ordered MnGe0.5Sn0.5 (P4/mmm), in the unit cell of Mn2GeAl
functional: DFT (PBEsol)
calculated band gap: 0.00 eV

SbNi2GaO6 (R3)
functional: r2SCAN meta-GGA
conduction-band effective mass: 0.32 m_e

Li5PS (P4/mmm)
functional: DFT (PBEsol)
conduction-band effective mass: 0.51 m_e

WFeB2 (Pnma), +2% uniaxial strain along [001]
functional: r2SCAN meta-GGA
maximum first-shell bond length around iron: 2.086 Å
mean ε_trans: -0.528 %

Pt3CuAl4 (Pmmm)
functional: r2SCAN meta-GGA
lattice parameter along the a axis: 3.342 Å
b-axis lattice constant: 4.101 Å
length of lattice vector c: 8.194 Å
density ρ: 11.19 g/cm^3
⟨d_NN⟩: 2.625 Å

TiTaCo4Ni2 (Pmm2)
functional: PBEsol+DMFT
calculated band gap: 0.00 eV

Zn2Mg3S4Se (R3m)
functional: mBJ
reciprocal of the direction-averaged inverse hole effective mass: 0.863 m_e

Cr3Ni2 (P4/mmm)
functional: MEAM (force field)
average volume per atom: 11.5 Å3/atom

H2FeO2 (C2/m)
functional: rev-vdW-DF2
remark: not the ground state
density ρ: 3.651 g/cm^3
⟨d_NN⟩: 1.210 Å
lattice parameter along the a axis: 5.681 Å
b-axis lattice constant: 3.206 Å
length of lattice vector c: 4.488 Å
conventional unit cell angle β: 90.75 degrees
experiment: H2FeO2 (hexagonal, P-3m1): density 3.4 g/cm³ (298 K)

Ba2NCl (R-3m)
functional: AM05
reciprocal of the direction-averaged inverse hole effective mass: 1.822 m_e

LaVO4 (I41/a)
functional: r2SCAN meta-GGA
bulk modulus B: 135 GPa
experiment: LaVO4 (P21/c): bulk modulus 106 GPa (equation of state)

ZnNi5 (Cmmm), +3% uniaxial strain along [100]
functional: optB86b-vdW
DOS near E_F (about ±0.2 eV): 1.248 states/eV per atom
spin polarization near E_F: -58.95 %
largest atomic spin magnetic moment: 0.419 Bohr magnetons

CoRh3Cu4Al8 (Imm2), biaxial ε_∥ = -0.75%, (001) plane
functional: DFT (PBEsol)
average volume per atom: 12.7 Å3/atom

GdCuF6 (R-3m)
functional: HSE06 hybrid DFT
calculated band gap: 3.15 eV

RaAs2O6 (P-31m)
functional: HSE06 hybrid DFT
calculated band gap: 5.17 eV

Co4AgTi5 (P4/mmm)
functional: r2SCAN meta-GGA
DOS near E_F (about ±0.2 eV): 0.618 states/eV per atom
spin polarization near E_F: 59.24 %
largest atomic spin magnetic moment: 1.363 Bohr magnetons

SrSnZr2O6 (R3), P = 16 GPa
functional: MS-B86bl
conduction-band effective mass: 0.67 m_e

MoO3-II (P21/m), -1% biaxial strain in the (001) plane
functional: MS-B86bl
calculated smallest valence-to-conduction band gap at the same k-point: 2.831 eV
experiment: MoO3 (orthorhombic alpha-MoO3, Pnma): smallest direct gap 3.2 eV (nanostructure, diffuse reflectance spectroscopy)

LaAgSeTe (R-3m)
functional: BLYP
reciprocal of the direction-averaged inverse hole effective mass: 0.692 m_e

TaTiPt10 (Pmmm)
functional: SevenNet-0 (machine-learned potential)
average volume per atom: 15.8 Å3/atom

Nb5Ta (P-62m), in the unit cell of Hf5Ta
functional: LAK
DOS near E_F (about ±0.2 eV): 1.676 states/eV per atom

CClN (I4mm), P = 1.5 GPa
functional: MS2
conduction-band effective mass: 1.16 m_e

AuIn3Sb2Te2 (P-4m2)
functional: vdW-DF-C09
heat of formation: -0.03 eV atom⁻¹

Fe3PtPd2Ni2 (Amm2), biaxial ε_∥ = +1%, (010) plane
functional: EAM (force field)
average volume per atom: 12.6 Å3/atom